Crystal & Symmetry & Case & measured & Method & Remark & Calculated bandgap energy [eV] \\
\hline
Ir6NiGa5 & Immm & (001) surface, 19.1 Å film & - & HSE06 hybrid DFT & - & 0.00 \\
orthorhombic YAgSi & Pnma & - & - & r2SCAN meta-GGA & - & 0.00 \\
tetragonal VNi$_{5}$P & P4/mmm & - & - & HSE12 & - & 0.00 \\
tetragonal BaBe$_{2}$N$_{2}$ & I4/mcm & - & - & r2SCAN meta-GGA & - & 1.60 \\
orthorhombic AgSbS$_{2}$(100) surface & Pnma & film thickness 15.4 Å & bulk AgSbS2 (miargyrite, monoclinic, Cc): band gap = 1.72 eV (powder, diffuse reflectance spectroscopy) & HSE06 hybrid DFT & - & 1.54 \\
LiNbO3-type ZnSnO$_{3}$ & R3c & - & band gap = 3.4 eV & DFT-LDA & - & 1.38 \\
orthorhombic BaSr$_{2}$Ga$_{2}$Si$_{2}$ & Immm & - & - & HSE06 hybrid DFT & - & 0.00 \\
CoNi2Al4 & R-3m & - & - & SCAN+rVV10 & - & 0.00 \\
thortveitite-type Mn$_{2}$As$_{2}$O$_{7}$(110) surface & - & film thickness 10.4 Å & - & HSE12 & not the ground state & 3.91 \\
BaVNiP2 & I-4m2 & (100) surface, 3.9 Å film & - & HSE06 hybrid DFT & - & 0.67 \\
trigonal LiLuSTe(11$\bar{2}$0) surface & P3m1 & film thickness 8.2 Å & - & HSE06 hybrid DFT & - & 3.13 \\
RhPtGe2 & Pmn21 & - & - & HSE06 hybrid DFT & - & 0.00 \\
monoclinic Nb$_{5}$V(110) surface & C2/m & film thickness 12.2 Å & - & HISS+SOC & - & 0.00 \\
SnAu & Pm-3m & - & SnAu (B8_1, P63/mmc): band gap = 0 eV (a metal, no gap) & DFT-LDA & - & 0.00 \\
monoclinic CsRbSrSn$_{2}$S$_{4}$ & Cm & - & - & GW (G0W0@HSE06) & - & 1.98 \\
tetragonal NbVB & I4/mmm & - & - & DFT-LDA & - & 0.00 \\
HfMo$_{2}$Ga$_{2}$ & - & (100) slab, ca. 10 Å thick, in the ordered crystal's own setting & - & HSE06 hybrid DFT & - & 0.00 \\
rhombohedral MgSnF$_{6}$ & R$\bar{3}$ & - & - & HSE06 hybrid DFT & - & 7.69 \\
tetragonal RhGa$_{4}$(101) surface & P$\bar{4}$2$_{1}$c & film thickness 7.9 Å & - & r2SCAN meta-GGA & - & 0.00 \\
Co$_{5}$Pt$_{6}$Cu & - & (010) slab, t$_{film}$ ≈ 11 Å, surface ∥ parent {110}_tet & - & r2SCAN meta-GGA & - & 0.00 \\
triclinic ordered In$_{0.5}$Al$_{0.5}$Se(100) surface & P$\bar{1}$ & film thickness 14.8 Å & - & HSE06 hybrid DFT & - & 1.44 \\
tetragonal SrFeRhAs$_{2}$(100) surface & I$\bar{4}$m2 & film thickness 4.0 Å & - & HSE06 hybrid DFT & - & 0.00 \\
trigonal Li$_{2}$BaSrBi$_{2}$ & P$\bar{3}$m1 & - & - & HSE12s & - & 0.94 \\
hexagonal Ti$_{3}$Ni$_{3}$GeSi$_{2}$(10$\bar{1}$0) surface & P$\bar{6}$2m & film thickness 10.5 Å & - & DFT-LDA & - & 0.00 \\
trigonal RbLiSnF$_{6}$(11$\bar{2}$0) surface & P312 & film thickness 10.8 Å & - & r2SCAN meta-GGA & - & 3.10 \\
Ba2SrReO6 & C2/m & (010) surface, 11.9 Å film & - & HSE03 & - & 0.00 \\
trigonal CoPt$_{2}$O$_{6}$ & P$\bar{3}$1m & - & - & DFT (PBEsol) & - & 0.00 \\
BaPdNiGa & R3m & - & - & vdW-DF-cx & - & 0.00 \\
Ca6NiSb2 & P-62m & - & - & HSE06 hybrid DFT & - & 0.00 \\
monoclinic Hf$_{3}$SnSe$_{6}$Te$_{2}$ & Cm & - & - & OFR2 & - & 0.00 \\
TiNbPdZn & P4mm & - & - & DFT (PBEsol) & - & 0.00 \\
monoclinic HfZrS$_{3}$Te & Pm & two-dimensional (2D) nanosheet, 2L & - & r²SCAN+D3(BJ) & - & 0.19 \\